Q: What does r²SCAN+U give for monoclinic MgVSiO5 [Cc]?
A: The EFG Vzz (Mg) is 1.90 ×10²¹ V/m², the EFG asymmetry parameter η at the Mg site is 0.49, the unsigned quadrupole coupling constant (QCC) of Mg is 9.14 MHz, the Mg NQR frequency ν_NQR (highest line) is 2.63 MHz, the EFG Vzz (V) is 5.80 ×10²¹ V/m² and the EFG asymmetry parameter η at the V site is 0.44.

Task: estimate the r²SCAN shifted to the HSE06 gap result for monoclinic potassium lithium neptunium oxide (K3LiNp2O6) [C2/m].
Answer: RI (λ = 589 nm, ⊥ ab plane) 1.79, index of refraction at 589 nm along a principal axis tilted 23° from b 1.92 and real part of the refractive index at 589 nm with the electric field 23° off the a axis 1.94

Q: What does r²SCAN with spin–orbit coupling give for tetragonal Cd2TeSe [I-42d]?
A: The ΔSO is 0.61 eV, the SOC-induced valence-band spin splitting is 0.00 meV and the CB spin splitting is 0.00 meV.

Task: estimate the DFT (r2SCAN) result for Zr4InBiN2 [P-6m2].
Answer: Zr 4d electron count per atom (filled states) 2.8, Zr 4d-band center vs. EF (occupied states) -2.93 eV, In 5s electron count per atom (filled states) 1.2, In 5s-band center vs. EF (occupied states) -5.67 eV, In 5p electron count per atom (filled states) 2.2 and In 5p-band center vs. EF (occupied states) -2.61 eV

Q: What does DFT (r2SCAN) give for Ru7IrO16 [Immm]?
A: The calculated energy gap is 0.00 eV.

Task: estimate the DFT (r2SCAN) result for orthorhombic manganese palladium rhodium sulfide (MnPdRhS4) [Imma].
Answer: rigidity modulus 25.6 GPa, Young's modulus E 71.0 GPa, Poisson's ratio 0.39, crystal density 5.34 g/cm³, modulus of hydrostatic compression 103 GPa and universal anisotropic index 0.15

Q: What does DFT (r2SCAN) give for rhombohedral sodium indium rhodium oxide (Na3In3RhO8) [R-3m]?
A: The fully spin-polarised energy range at the top of the valence band is 0.22 eV and the onset of opposite-spin states above the bottom of the conduction band is 1.98 eV.

Task: estimate the DFT (r2SCAN) result for monoclinic Y2VMoSi2C [Cm].
Answer: mean atomic volume 17.2 Å³/atom

Task: estimate the DFT (r2SCAN) result for tetragonal Zr-Pd-Ga compound Zr2Pd9Ga [P4/mmm].
Answer: calculated energy gap 0.00 eV

Task: estimate the DFT (r2SCAN) result for orthorhombic Ru-Zn compound RuZn5 [Cmmm].
Answer: mean Bader charge on ruthenium atoms -0.52 e and mean Bader charge on zinc atoms 0.10 e

Task: estimate the DFT (r2SCAN) result for tetragonal lanthanum rhodium gallium germanide (La2Rh4GaGe3) [P-4m2].
Answer: La 5d electron count per atom (filled states) 2.0, La 5d-band center vs. EF (occupied states) -2.71 eV, La 4f electron count per atom (filled states) 0.2, La 4f-band center vs. EF (occupied states) -1.90 eV, Rh 4d electron count per atom (filled states) 8.4 and Rh 4d-band center vs. EF (occupied states) -2.75 eV

Task: estimate the r²SCAN+rVV10 result for MgHg2CdTe4 [I-42m].
Answer: electron effective mass 0.08 mₑ

Q: What does DFT (r2SCAN) give for Sc4W2Al3C3 [C2/c]?
A: The scandium 3d density of states at the Fermi energy per eV per scandium atom is 0.48, the tungsten 5d density of states at the Fermi energy per eV per tungsten atom is 0.64, the aluminum 3p density of states at the Fermi energy per eV per aluminum atom is 0.29 and the carbon 2p density of states at the Fermi energy per eV per carbon atom is 0.12.

Q: What does r²SCAN+U give for CoNb2O6 [Pbcn]?
A: The mean Bader charge on cobalt atoms is 1.49 e, the mean Bader charge on niobium atoms is 2.85 e and the mean Bader charge on oxygen atoms is -1.20 e.

Task: estimate the DFT (r2SCAN) result for rhombohedral Ca-Co-Ga compound CaCoGa2 [R-3m].
Answer: mean Bader charge on calcium atoms 1.39 e, mean Bader charge on cobalt atoms -0.66 e and mean Bader charge on gallium atoms -0.36 e

Task: estimate the r²SCAN+rVV10 result for orthorhombic rubidium lutetium manganese selenide (RbLuMnSe3) [Cmcm].
Answer: EFG Vzz (Rb) 2.01 ×10²¹ V/m², EFG asymmetry parameter η at the Rb site 0.26, unsigned quadrupole coupling constant (QCC) of Rb 6.49 MHz, Rb NQR frequency ν_NQR (highest line) 3.28 MHz, EFG Vzz (Lu) 8.70 ×10²¹ V/m² and EFG asymmetry parameter η at the Lu site 0.32

Task: estimate the DFT (r2SCAN) result for Ca2Ir3Ga5 [Ibam].
Answer: real part of the relative permittivity at 633 nm 1.8 and imaginary part of the dielectric function at 633 nm 17

Q: What does r²SCAN+U give for triclinic cobalt(II) pyroarsenate [P-1]?
A: The mean Bader atomic volume of cobalt is 9.8 Å3, the mean Bader atomic volume of arsenic is 7.3 Å3 and the mean Bader atomic volume of oxygen is 13.7 Å3.

Q: What does hybrid DFT (HSE06) give for orthorhombic cerium uranium selenide (Ce2USe5) [Pnma]?
A: The calculated smallest valence-to-conduction band separation at the same k-point is 1.33 eV.

Q: What does hybrid DFT (HSE06) give for trigonal Sn3As2S6 [P-3]?
A: The calculated smallest valence-to-conduction band separation at the same k-point is 1.32 eV, the calculated band gap in the presence of spin-orbit coupling is 0.76 eV and the calculated min. direct gap (incl. SOC) is 1.27 eV.

Q: What does r²SCAN+rVV10 give for Rb4(O2)Br3 [C2/c]?
A: The EFG Vzz (O) is -24.4 ×10²¹ V/m², the EFG asymmetry parameter η at the O site is 0.87, the unsigned quadrupole coupling constant (QCC) of O is 15.1 MHz and the O NQR frequency ν_NQR (highest line) is 4.08 MHz.

Q: What does r²SCAN+rVV10 give for La4SiAsTe2 [P2/m]?
A: The enthalpy of formation is -1.65 eV per atom.

Task: estimate the GW (G0W0@r²SCAN) result for chalcopyrite magnesium silicon arsenide [I-42d].
Answer: calculated smallest valence-to-conduction band separation at the same k-point 2.17 eV, Z_VBM 0.77, quasi-particle pole strength at the conduction band bottom 0.79, calculated band gap in the presence of spin-orbit coupling 2.13 eV and calculated min. direct gap (incl. SOC) 2.13 eV
Experimentally, it has a band gap of 1.83 eV.

Q: What does DFT (r2SCAN) give for SrAu8Al4 [I4/mmm]?
A: The lightness in the CIE L*a*b* color space is 87, the CIELAB a* is -1, the b* value is 5 and the C*ab is 5.